Q: What does r²SCAN give for Sn5Se3Te2 in R-3m?
A: The cell volume per atom is 29.2 Å3/atom.

Task: estimate the PET-OMat-S (machine-learned potential) result for LiFeSe2 in R-3m.
Answer: cell volume per atom 17.0 Å3/atom

Q: What does HSE give for Sc$_{2}$OsPd in P4/mmm?
A: The cell volume per atom is 17.1 Å3/atom.

Task: estimate the r²SCAN result for Li3PdGa2Al3 in P-62m.
Answer: cell volume per atom 15.3 Å3/atom

Task: estimate the PET-OMat-S (machine-learned potential) result for Ir$_{12}$FeCo$_{2}$ in I4/m.
Answer: cell volume per atom 13.8 Å3/atom

Task: estimate the r²SCAN result for LuCo$_{2}$In in Pmma.
Answer: cell volume per atom 17.4 Å3/atom

Q: What does GGA-PBEsol give for Nb3Ni2Si3Ge in Cm?
A: The cell volume per atom is 14.0 Å3/atom.

Task: estimate the r²SCAN result for Cu2ZnO4 in Fd-3m.
Answer: cell volume per atom 10.1 Å3/atom

Q: What does PET-OMat-S (machine-learned potential) give for NaLi2AcP2 in P-3m1 (-0.8% uniaxial strain along [0001])?
A: The cell volume per atom is 20.2 Å3/atom.

Q: What does r2SCAN+SOC give for Sr$_{2}$Cu$_{2}$Al in R-3m?
A: The cell volume per atom is 29.3 Å3/atom.

Task: estimate the GGA-PBEsol result for Ba3Tl2O6 in I4/mmm.
Answer: cell volume per atom 18.1 Å3/atom

Q: What does PBEsol+D3 give for MgLa$_{2}$SiO$_{6}$ in R-3?
A: The cell volume per atom is 10.9 Å3/atom.

Q: What does PET-OMat-S (machine-learned potential) give for KAgCl3 in R-3c (-1.6% biaxial strain in the (0001) plane)?
A: The cell volume per atom is 26.2 Å3/atom.

Q: What does HSE06+D3 give for Ga$_{4}$Al$_{4}$Se$_{7}$S in P3m1 (pressurized to 4.5 GPa)?
A: The cell volume per atom is 21.9 Å3/atom.

Task: estimate the rev-vdW-DF2 result for Sb$_{4}$As$_{2}$TeS$_{3}$ in Cm.
Answer: cell volume per atom 25.9 Å3/atom

Task: estimate the MACE-MPA-0 (machine-learned potential) result for Y$_{3}$Pd$_{2}$Ga$_{7}$ in R-3m.
Answer: cell volume per atom 18.7 Å3/atom

Q: What does PET-OMat-S (machine-learned potential) give for ordered GeS$_{0.2}$Se$_{0.8}$ in I4/m?
A: The cell volume per atom is 22.2 Å3/atom.

Q: What does PET-OMat-S (machine-learned potential) give for Fe4Ni3 in I4/mmm (-1.2% uniaxial strain along [001])?
A: The cell volume per atom is 11.3 Å3/atom.

Q: What does SevenNet-l3i5 (machine-learned potential) give for Au$_{3}$Cu in Pmmn (biaxially strained by +0.8% in the (001) plane)?
A: The cell volume per atom is 16.8 Å3/atom.
When unstrained Au3Cu (Pm-3m) is measured, the volume is 15.58 Å³/atom (diffraction).

Q: What does PET-OMAD-S (machine-learned potential) give for primitive-mixed CuAu CZTS?
A: The cell volume per atom is 19.4 Å3/atom.
Measurements on Cu2ZnSnS4 (I-4) find a volume of 20.02 Å³/atom (293 K, diffraction).

Task: estimate the MACE-MPA-0 (machine-learned potential) result for Nb2Ru3 in I4/mmm.
Answer: cell volume per atom 15.9 Å3/atom

Task: estimate the spline MEAM (force field) result for BC8 silicon (+1.5% [110] uniaxial strain).
Answer: cell volume per atom 17.2 Å3/atom
Measurements on unstrained Si (Ia-3) find a volume of 18.26 Å³/atom (diffraction).

Task: estimate the CHGNet 0.3.0 (machine-learned potential) result for potassium lanthanum sulfide in R-3m.
Answer: cell volume per atom 29.5 Å3/atom
As measured, it has a volume of 28.79 Å³/atom (300 K, diffraction).

Task: estimate the r²SCAN result for CaMg$_{5}$ZnCu in C2/m.
Answer: cell volume per atom 22.1 Å3/atom

Q: What does GGA-PBEsol give for ScTi$_{4}$Al$_{5}$ in P4/mmm?
A: The cell volume per atom is 16.3 Å3/atom.

Task: estimate the GGA-PBEsol result for Y$_{3}$ScPt$_{4}$Ag$_{4}$ in Cm (+1.2% [100] uniaxial strain).
Answer: cell volume per atom 19.3 Å3/atom

Task: estimate the r²SCAN result for Cd$_{2}$Hg$_{2}$STe$_{3}$ in P3m1 (biaxially strained by -0.5% in the (0001) plane).
Answer: cell volume per atom 32.7 Å3/atom

Q: What does MACE-MPA-0 (machine-learned potential) give for Cd$_{2}$Zn$_{2}$SeTe$_{3}$ in P3m1?
A: The cell volume per atom is 31.7 Å3/atom.

Q: What does HSE give for ordered In$_{0.25}$Al$_{0.75}$As in Pc?
A: The cell volume per atom is 24.1 Å3/atom.

Task: estimate the GGA-PBEsol result for MgV$_{5}$O$_{12}$ in C2 (-1% [100] uniaxial strain).
Answer: cell volume per atom 13.2 Å3/atom

Q: What does SevenNet-0 (machine-learned potential) give for TiCoNiCu in Pmmm?
A: The cell volume per atom is 12.0 Å3/atom.

Q: What does rev-vdW-DF2 give for Ir$_{7}$Sn in Fm-3m?
A: The cell volume per atom is 15.0 Å3/atom.